Computed values

- Ti<sub>2</sub>VMoS<sub>8</sub> (space group Pmm2, #25): rev-vdW-DF2 D(E) averaged from about 0.4 eV below to about 0.4 eV above E<sub>F</sub> 0.498 states/eV per atom
- ZrTa<sub>3</sub>Pt<sub>2</sub>Ge<sub>4</sub> (space group P1, #1), P1 configuration, 50% heteroatomic pairs: DFT-HSE06 D(E) averaged from about 0.4 eV below to about 0.4 eV above E<sub>F</sub> 0.326 states/eV per atom
- Hf<sub>2</sub>TiVO<sub>8</sub> (space group Pmm2, #25): DFT-r2SCAN D(E) averaged from about 0.4 eV below to about 0.4 eV above E<sub>F</sub> 0.132 states/eV per atom, spin polarization near E<sub>F</sub> 99.15 %, largest local magnetic moment (spin contribution) 1.033 μ_B
- Ag<sub>2</sub>GeS<sub>3</sub> (space group Imm2, #44): rVV10 D(E) averaged from about 0.4 eV below to about 0.4 eV above E<sub>F</sub> 0.133 states/eV per atom
- CaMn<sub>2</sub>P<sub>2</sub> (space group I4/mmm, #139), collinear AFM, moments changing sign from one (100) plane to the next: DFT-r2SCAN D(E) averaged from about 0.4 eV below to about 0.4 eV above E<sub>F</sub> 0.609 states/eV per atom, largest local magnetic moment (spin contribution) 2.614 μ_B; vs expt.: CaMn2P2 (P-3m1): ordered moment = 4.2 μB (for Mn, give or take 0.5, at a low temperature, by neutron diffraction, on a single crystal)
- Ga<sub>4</sub>Al<sub>2</sub>N<sub>5</sub>Sb (space group Cm, #8): DFT-r2SCAN (remark: doubtful) D(E) averaged from about 0.4 eV below to about 0.4 eV above E<sub>F</sub> 0.162 states/eV per atom
- MnTiSb<sub>2</sub> (space group P-3m1, #164), parallel spins: DFT-HSE06 D(E) averaged from about 0.4 eV below to about 0.4 eV above E<sub>F</sub> 0.303 states/eV per atom, spin polarization near E<sub>F</sub> 3.81 %, largest local magnetic moment (spin contribution) 3.923 μ_B
- Pt<sub>4</sub>S<sub>3</sub>Se<sub>3</sub>Te<sub>2</sub> (space group Cm, #8), [100]–[010] shear strain: +5.4%: MS1 D(E) averaged from about 0.4 eV below to about 0.4 eV above E<sub>F</sub> 0.289 states/eV per atom
- PbCa<sub>2</sub>CuSi<sub>2</sub>O<sub>8</sub> (space group P-3m1, #164): BLYP (remark: doubtful: the run may have ended in a false, metastable or unconverged electronic or spin state) D(E) averaged from about 0.4 eV below to about 0.4 eV above E<sub>F</sub> 0.336 states/eV per atom, largest local magnetic moment (spin contribution) 0.000 μ_B
- TaWMo2S8 (space group Cm), -3.6% biaxial strain in the (100) plane, other dimensions held: DFT (LDA) D(E) averaged from about 0.4 eV below to about 0.4 eV above E<sub>F</sub> 0.301 states/eV per atom
- Ta<sub>4</sub>VW (space group Pmmm, #47): DFT-HSE06 D(E) averaged from about 0.4 eV below to about 0.4 eV above E<sub>F</sub> 0.983 states/eV per atom
- C6H12AgN2O8 (space group P-1), biaxial ε∥ = +2.4%, (001) plane: r²SCAN+D3(BJ)-ATM D(E) averaged from about 0.4 eV below to about 0.4 eV above E<sub>F</sub> 0.097 states/eV per atom
- PbSi<sub>7</sub>C<sub>3</sub>Ge<sub>5</sub> (space group R3m, #160), at p = 4 GPa: GFN1-xTB (tight binding) D(E) averaged from about 0.4 eV below to about 0.4 eV above E<sub>F</sub> 0.103 states/eV per atom
- Ga<sub>5</sub>AlN<sub>3</sub>As<sub>3</sub> (space group P3m1, #156), (0001) plane strained biaxially by +2.4%, remaining dimensions unchanged: DFT-PBEsol D(E) averaged from about 0.4 eV below to about 0.4 eV above E<sub>F</sub> 0.123 states/eV per atom, strain energy 12.42 meV per atom, avg. in-plane stress (+ = tension) 4.863 GPa
- Fe2TlS3 (space group Cmcm): DFT-r2SCAN D(E) averaged from about 0.4 eV below to about 0.4 eV above E<sub>F</sub> 0.568 states/eV per atom
- Ta<sub>2</sub>VSnSe<sub>8</sub> (space group P3m1, #156): r²SCAN+rVV10 D(E) averaged from about 0.4 eV below to about 0.4 eV above E<sub>F</sub> 0.447 states/eV per atom, spin polarization near E<sub>F</sub> 34.21 %, largest local magnetic moment (spin contribution) 1.471 μ_B